| compound | space group | system | method | remark | result | experiment |
|---|---|---|---|---|---|---|
| Cu2HfP2(0001) slab | P-3m1, No. 164 | 18.3 Å thick film | PBEsol | - | E_vac − E_F 4.55 eV | - |
| ordered WSe1.5Te0.5 | Pmc21, No. 26 | nanosheet, 1 monolayer | LDA | - | calculated E_g 1.43 eV | - |
| Ba3Mo2O7 | I4/mmm | neutral C interstitial, 24-atom cell | PBEsol | - | maximum change in position of a host atom 0.180 angstrom | - |
| AgCuPO4 | P21/c | neutral Ag vacancy, 28-atom cell, from the pure elements | PBEsol+D3(BJ) | doubtful: it includes the strain energy of another functional's geometry | energy of formation 0.68 eV | - |
| LuAsS4 | I41/amd, No. 141 | - | r2SCAN | - | E_f -0.91 eV per atom | - |
| α-Si3N4 | - | sulfur incorporated on the nitrogen sublattice (SN) (site 3 of 4), on 1 of 16 sublattice sites | LDA | - | calculated maximum gap around the Fermi energy 2.422 eV; calculated ε(lowest unoccupied) − ε(highest occupied) 0.149 eV | undoped Si3N4 (P31c): optical gap 5.6 eV (powder, diffuse reflectance edge) |
| SnGe5 | P3m1 | (11-20) surface, 4.2 Å film, hydrogen-capped | rev-vdW-DF2 | - | electron affinity 3.51 eV | - |
| BaSrCuO3(010) slab | Imm2, No. 44 | 8.0 Å thick film | LDA | - | ionisation energy 3.64 eV | - |
| HfZrCN | R3m, No. 160 | phosphorus incorporated on the nitrogen sublattice (PN) (next to 6 Hf), on 1 of 8 sublattice sites | PBEsol | - | density of states within about 0.4 eV of the Fermi energy 0.260 states/eV per atom | - |
| K2La2SiC3O12 | Pm, No. 6 | - | PBEsol | - | calculated E_g 3.29 eV | - |
| TiMoSi4 | P2/c, No. 13 | neutral molybdenum-site vacancy (VMo), periodic cell with 24 atoms | r2SCAN | - | maximum change in position of a host atom 0.169 angstrom | - |
| HfN(10-10) slab | P63/mmc, No. 194 | 8.1 Å thick film | r2SCAN | - | density of states within about 0.2 eV of the Fermi energy 0.319 states/eV per atom | - |
| ScGe2SbSe5 | P3m1 | sheet, 1 layer | vdW-DF-cx | doubtful | electron affinity 4.09 eV | - |
| In3GaS4 | Cm | sheet, 2 layers | SCAN | doubtful | electron affinity 4.81 eV | - |
| Cd2As3I(001) slab | C2/c, No. 15 | 7.8 Å thick film | revPBE | - | calculated E_g 0.38 eV | - |
| AlGaBP3 | Pm | - | PBE | - | Ga–neighbour distance averaged over the 4 closest atoms 2.348 angstrom; Al–neighbour distance averaged over the 4 closest atoms 2.338 angstrom | - |
| Mg3Zn3TeSe5 | P31m, No. 157 | - | revTPSS | doubtful: it includes the strain energy of another functional's geometry | ΔH_mix relative to MgZnTe2 (P3m1) and MgZnSe2 (P3m1) -11.98 meV atom⁻¹ | - |
| 3R-MoS2 | R3m | sheet, 1 layer | LDA | - | ionisation energy 6.16 eV | MoS2 (2H monolayer, P63/mmc): ionisation energy 6.02 eV (monolayer, UPS) |
| TiWO5 | Pmn21, No. 31 | - | r2SCAN | - | hole effective mass (harmonic mean over directions) 2.345 m_0 | - |
| ordered Na0.5Li0.5Cl(11-20) slab | R-3m, No. 166 | 7.5 Å thick film | PBEsol | - | electron affinity 1.76 eV | - |
| As2SSe2 | Cm, No. 8 | nanosheet, 2L | PBE+D3(BJ) | - | mean NN distance 2.451 angstrom; out-of-plane distance between the outermost atoms 12.46 angstrom; mean layer spacing 6.606 angstrom | - |
| H4NBr phase IV(110) slab | - | 8.4 Å thick film | PBE+D3 | - | calculated E_g 3.96 eV | - |
| BiSbI6 | R3, No. 146 | nanosheet, 1 monolayer | HSE06@PBE | - | calculated E_g 2.93 eV | - |
| HfZrTiN3(11-20) slab | P3m1, No. 156 | 6.3 Å thick film | PBEsol | - | γ_surf 2.94 J/m^2 | - |